How well do first-principles methods describe beta-Sn (I41/amd)?

### Density
| source | value | notes |
|---|---|---|
| r²SCAN+rVV10 | 7.27 g/cm³ | calculated |
| DFT-PBE | 6.947 g/cm³ | calculated |
| DFT-HSE06 | 7.23 g/cm³ | calculated |
| DFT-PBEsol | 7.338 g/cm³ | calculated |
| DFT (LDA) | 7.526 g/cm³ | calculated |
| DFT-r2SCAN | 7.15 g/cm³ | calculated |
| lab | 7.304 g/cm³ | white, 293.15 K |
| lab | 7.31 g/cm³ | white, tetragonal, 298 K |
| lab | 7.3 g/cm³ | white tin (β, body-centred tetragonal) |
| lab | 7.29 g/cm³ | white tin, 288 K |

### Superconducting temperature
| source | value | notes |
|---|---|---|
| PBEsol+SOC, by McMillan's formula | 3.1 K | calculated |
| DFT-r2SCAN | 3.3 K | calculated |
| Eliashberg theory (on r²SCAN's linear response, with PBEsol's spin-orbit correction), by isotropic Eliashberg theory | 3.5 K | calculated |
| r²SCAN, by Allen and Dynes formula | 3.7 K | calculated |
| PBEsol+SOC | 2.8 K | calculated |
| r²SCAN, by McMillan's formula | 3.6 K | calculated |
| PBEsol+SOC, by Allen and Dynes formula | 3.2 K | calculated |
| lab | 3.73 K | white tin (tetragonal) |
| lab | 3.72 K | β (white tin) |
| lab | 3.74 K | zero magnetic field |

### Young's modulus
| source | value | notes |
|---|---|---|
| DFT-r2SCAN | 66 GPa | calculated |
| r²SCAN+rVV10 | 68 GPa | calculated |
| MACE-MPA-0 (machine-learned potential) | 33.32 GPa | calculated |
| DFT-PBEsol | 39.91 GPa | calculated |
| PET-OMAD-S (machine-learned potential) | 32.96 GPa | calculated |
| DFT (LDA) | 64.26 GPa | calculated |
| lab | 50 GPa | β |

### Highest zone-center phonon (calculated without LO-TO splitting)
| source | value | notes |
|---|---|---|
| LDA+SOC | 134.8 cm⁻¹ | calculated |
| DFT (LDA) | 135.3 cm⁻¹ | calculated |
| PET-MAD-S 1.6 (machine-learned potential) | 115.6 cm⁻¹ | calculated |
| GFN1-xTB (tight binding) | 207.6 cm⁻¹ | calculated |
| WC | 136.9 cm⁻¹ | calculated |
| rev-vdW-DF2 | 113.1 cm⁻¹ | calculated |
| DFT-r2SCAN | 126.4 cm⁻¹ | calculated |
| optB88-vdW | 119.4 cm⁻¹ | calculated |
| MACE-MPA-0 (machine-learned potential) | 109.3 cm⁻¹ | calculated |
| DFT-HSE06 | 127.4 cm⁻¹ | calculated |
| DFT-PBE | 121.4 cm⁻¹ | calculated |
| HSE12s | 127.3 cm⁻¹ | calculated |
| PET-OMAD-S (machine-learned potential) | 130.1 cm⁻¹ | calculated |
| DFT-PBEsol | 132.1 cm⁻¹ | calculated |
| lab | 126.6 cm⁻¹ | β-Sn, Γ5 mode, zero-pressure value of fit to pressure data, Raman spectroscopy |
| lab | 132.5 cm⁻¹ | β-Sn, Γ5 mode, neutron scattering |
| lab | 125.1 cm⁻¹ | beta-Sn, body-centred tetragonal, 300 K, Raman scattering |